Computed values

When SiO2N (space group R3) is calculated with GW (G0W0@r2SCAN), the computed band gap is 10.36 eV. When Li2PdI6 (space group P-31m) is calculated with HSE06, the computed band gap is 0.46 eV. We ran r²SCAN on CaYCo2O6 (space group Imm2) and found that its computed band gap is 0.20 eV. When Li2Po (dilithium polonide) (space group Fm-3m) is calculated with r2SCAN+rVV10, the computed band gap is 2.50 eV. When Tl2Cd2Hf3S9 (space group C2/m) is calculated with HSE06, the computed band gap is 1.40 eV. We ran GGA-PBE on BaP2N4 (space group P6322) and found that its computed band gap is 3.02 eV. We ran HSE06 on LiPt2Se3 (space group R-3m) and found that its computed band gap is 1.25 eV. When K2Cu2HfS4 (space group C222) is calculated with HSE06, the computed band gap is 3.17 eV. When CoMnS2 (space group R-3m) is calculated with HSE06, the computed band gap is 2.31 eV. When KZn2P2 (space group I4/mmm) is calculated with r²SCAN, the computed band gap is 0.00 eV. When cubic zinc monosulfide is calculated with HSE06, the computed band gap is 3.28 eV. In experiments on it, the band gap is 3.84 eV (β, zincblende). We ran HSE06 with spin-orbit coupling on Pb3Te2Se (space group Imm2) and found that its computed band gap is 0.22 eV. We ran r²SCAN on NaYBeF6 (space group P-6) and found that its computed band gap is 7.67 eV. When SrPbLuTaO6 (space group R3) is calculated with DD-r2SCANH with spin-orbit coupling, the computed band gap is 4.64 eV. When TlInS2-III (space group P63/mmc) is calculated with r2SCAN+rVV10, the computed band gap is 0.55 eV. Experimentally, TlInS2 (layered, C2/c) has a band gap of 2.28 eV (fundamental absorption edge). We ran r2SCANh on SrLaF5 (space group P4/mmm) and found that its computed band gap is 7.05 eV. When Na2Ni2SnO6 (space group C2) is calculated with r²SCAN, the computed band gap is 0.98 eV. We ran r2SCAN+U+rVV10 on Rb2FeCl4 (space group Fmmm) and found that its computed band gap is 3.01 eV. When TmPd2Si (space group Pnma) is calculated with r²SCAN (remark: 4f levels left out), the computed band gap is 0.00 eV. We ran r2SCAN+rVV10 on ScCo2P (space group Fm-3m) and found that its computed band gap is 0.00 eV. When RaIBr (space group P4/nmm) is calculated with HSE06, the computed band gap is 4.56 eV. We ran r²SCAN on ThCr2Si2-type SrCo2Si2 (space group I4/mmm) (spin-unpolarized) and found that its computed band gap is 0.00 eV. When Pd2PtGa (space group P4/mbm) is calculated with r²SCAN, the computed band gap is 0.00 eV. We ran HSE06 on BiBO3 (bismuth orthoborate) (space group Ama2) and found that its computed band gap is 3.96 eV.